Simulation summary

LiFe2IO6 (R3) was studied in SevenNet-0 (machine-learned potential), where its elastic stiffness c44 equals 27.63 GPa, its ν (Hill average) equals 0.292, its polycrystalline longitudinal elastic wave velocity vl equals 4.581 km s⁻¹, its vt (polycrystal) equals 2.484 km s⁻¹ and its θD from elastic constants equals 362.9 K.

Within PET-OMat-S (machine-learned potential), Hg2Mg3S2Te3 (R3m) is found to have an average volume per atom of 31 Å^3/atom.

Within SevenNet-0 (machine-learned potential), LuTaAs2 (P63/mmc) is found to have an E_form of -0.7 eV/atom.

Zn2Al3 (R-3m) was studied in r2SCAN-L, where its density of electronic states g(E) within roughly 0.2 eV on either side of the Fermi level equals 0.341 states/eV per atom.

ordered AlP0.4As0.6 (I-4m2) (at 6 gigapascals) was studied in r2SCAN+D4 (remark: without LO-TO splitting), where its ω_max(Γ) equals 485 cm-1.

Hg3Sb2AsP3 (P31m) was studied in r2SCAN+rVV10+SOC, where its E_form equals 0.1 eV/atom.

Within PET-OMat-S (machine-learned potential), YTiPt (P4/nmm) is found to have an elastic stiffness c44 of 26.14 GPa, a ν (Hill average) of 0.360, a polycrystalline longitudinal elastic wave velocity vl of 4.047 km s⁻¹, a vt (polycrystal) of 1.890 km s⁻¹ and a θD from elastic constants of 226.9 K.

V4NbB4 (I4/m) (on the lattice of V4NbC4) was studied in PET-OMat-S (machine-learned potential) (remark: without LO-TO splitting), where its ω_max(Γ) equals 722 cm-1.

Cd3Zn2Se4Te (Cm) (at 2 gigapascals) was studied in Stillinger-Weber (force field) (remark: without LO-TO splitting), where its ω_max(Γ) equals 316 cm-1.

Within DFT-r2SCAN, Y2FeZnC (P4/mmm) (+1.2% [110] uniaxial strain) (remark: without LO-TO splitting) is found to have an ω_max(Γ) of 719 cm-1.

Within r2SCAN+D3(BJ), SnSTe (P63mc) (-1% uniaxial strain along [1-100]) is found to have a mean transverse strain ε_trans of 0.411 %.

Within DFT-PBEsol, BeZnGe2As4 (I-4) (sheared by +6.75% between the [100] and [001] axes) is found to have an energy relative to the unstrained structure of 17.39 meV/atom and a shear stress τ of 3.946 GPa.

NiSn2 (Fm-3m) was studied in DFT (LDA), where its softest optical mode frequency at q = 0 (negative if unstable) equals 157.2 cm-1.

Within PBEsol+D4, RbNaTeBr6 (P312) is found to have a CBM effective mass of 1.08 m_e.

Cd2Hg2SeTe3 (R3m) was studied in DFT-PBEsol, where its bulk modulus B0 equals 44 GPa.

NaKPdC2 (P3m1) was studied in DFT-HSE06, where its crystal density equals 2.950 g/cm^3, its mean nearest-neighbour distance equals 2.049 Å, its unit cell dimension a equals 4.879 Å, its c equals 5.257 Å and its avg. NN distance at the Na site (12 neighbors) equals 3.276 Å.

In the lab, LaNi2P2 (I4/mmm) at ambient pressure shows a volume of 15.47 Å³/atom (diffraction). Within SCAN, LaNi2P2 (I4/mmm) (at 2.5 gigapascals) is found to have an average volume per atom of 15 Å^3/atom.

FeRu3Al4 (P4/mmm) was studied in DFT-r2SCAN, where its crystal density equals 7.355 g/cm^3, its mean nearest-neighbour distance equals 2.549 Å, its unit cell dimension a equals 3.035 Å, its c equals 11.44 Å and its avg. NN distance at the Ru site (8 neighbors) equals 2.583 Å.

SrZnTeO5 (C2/c) was studied in HISS, where its calculated Eg equals 4.9 eV.

Experimentally, KTaO3 (cubic perovskite, Pm-3m) has a refractive index of 2.24 (single crystal, paraelectric phase). KTaO3 (Cmmm) was studied in HSE06+BSE, where its refractive index n at 589 nm with electron-hole interaction equals 2.237.

Within PET-OMAD-S (machine-learned potential), BaCaLa2Ir (P4/mmm) is found to have an elastic stiffness c44 of 11.73 GPa, a ν (Hill average) of 0.280, a polycrystalline longitudinal elastic wave velocity vl of 3.217 km s⁻¹, a vt (polycrystal) of 1.779 km s⁻¹ and a θD from elastic constants of 177.6 K.

Within PET-OMAD-S (machine-learned potential), BaAl4 (I4/mmm) is found to have an elastic stiffness c44 of 23.22 GPa, a ν (Hill average) of 0.280, a polycrystalline longitudinal elastic wave velocity vl of 4.873 km s⁻¹, a vt (polycrystal) of 2.693 km s⁻¹ and a θD from elastic constants of 314.4 K.

SrCuO6I (P312) (-0.75% [1-100] uniaxial strain) was studied in HISS, where its maximum spin magnetic moment on a single atom equals 1.156 μ_B, its energy relative to the unstrained structure equals 0.394 meV/atom and its uniaxial stress (+ tensile, − compressive) equals -1.286 GPa.

TaNb3C2As2 (P3m1) (fixed TaNb3C2P2 cell) was studied in HSE12+SOC, where its calculated Eg equals 0.0 eV.